With PBE, we obtain for GaB2As2Sb (P3m1) (remark: without LO-TO splitting) a highest phonon wavenumber at q = 0 (without LO–TO splitting) of 608 cm⁻¹.
Calculations on tetragonal MoCoCuAl₆ (I4mm) with PET-OMat-S (machine-learned potential) yield a bulk modulus B of 101 GPa.
Calculations on pyrite-type CdSe₂ with PBEsol (remark: doubtful) yield an average high-frequency dielectric constant of 12.14 and an orientationally averaged refractive index in the long-wavelength limit of 3.484.
Calculations on SrCaVO4 (I4mm) (-0.8% uniaxial strain along [001]) with SevenNet-0 (machine-learned potential) yield an E_strained − E_unstrained of 0.294 meV/atom and a uniaxial stress (+ tensile, − compressive) of -0.810 GPa.
With PBEsol, we obtain for Bi2Al4O9 (Pbam) a longest O bond length in the first coordination shell of 2.165 Å.
Calculations on tetragonal Nb₂Cr₂CN (P4mm) (-1.5% [100] uniaxial strain) with r²SCAN yield a volume of 11.2 Å³/atom.
With PET-MAD-S 1.6 (machine-learned potential), we obtain for Zr2NbCN2 (Immm) (remark: without LO-TO splitting) a highest phonon wavenumber at q = 0 (without LO–TO splitting) of 592 cm⁻¹.
Calculations on L11 NiCu (R3̄m) with LDA yield a volume of 10.4 Å³/atom.
With LDA (VWN), we obtain for rutile molybdenum(IV) oxide a calculated energy band gap of 0.00 eV.
Calculations on orthorhombic ordered Hf₀.₇₅Zr₀.₂₅N (Imm2) (uniaxial ε_[010] = +2%, ε⊥ = 0) with r²SCAN yield a calculated energy band gap of 0.00 eV.
Calculations on titanium mononitride (under biaxial strain of -4.5% in the (001) plane) with PET-OMAD-S (machine-learned potential) yield a volume of 8.6 Å³/atom. Measurements on unstrained TiN (Fm-3m) find a volume of 9.51 Å³/atom (diffraction).
With PET-OMat-S (machine-learned potential), we obtain for MnFePtNi5 (Immm) a bulk modulus B of 179 GPa.
Calculations on Li (Fm-3m) with revPBE yield a volume of 21.1 Å³/atom. When it is measured, the volume is 21.35 Å³/atom (diffraction).
With PBE, we obtain for a sheet of SnSb2Se2Te2 (+1.6% uniaxial strain along a shortest lattice vector) (remark: doubtful) an IP of 4.57 eV.
Calculations on tetragonal SnZnO₂ (P4mm) with LDA yield a directionally averaged hole effective mass (harmonic mean) of 1.526 m0.
With PBE+D3(BJ), we obtain for trigonal GeSi₂C₂Sn (P3m1) (under biaxial strain of +1.2% in the (0001) plane) an electronic density of states near the Fermi level (within about 0.2 eV) of 0.117 states/eV per atom.